Simulation summary

HSE06 run on orthorhombic lanthanum gallate in No. 62 finished: cell volume per atom = 12 Å³/atom; vs observed: volume 11.78 Å³/atom (diffraction)
r²SCAN run on La12Ni6Pb in No. 204 finished: cell volume per atom = 28 Å³/atom
r²SCAN run on chromium tantalate (CrTaO4) in No. 109 finished: cell volume per atom = 11 Å³/atom
r2SCAN+rVV10 run on Li4F3 in R-3m finished: cell volume per atom = 9 Å³/atom